First-principles data

gadolinium telluride Gd2Te3 (Pnma, No. 62)
functional: r2SCAN
largest spin moment on one atom: 7.080 μB

monoclinic NiWO4
functional: PBEsol+SOC
largest spin moment on one atom: 1.500 μB
largest orbital moment on one atom, in size: 0.149 μB
experiment: ordered moment = 2.25 μB (single crystal, for Ni, single-crystal neutron diffraction)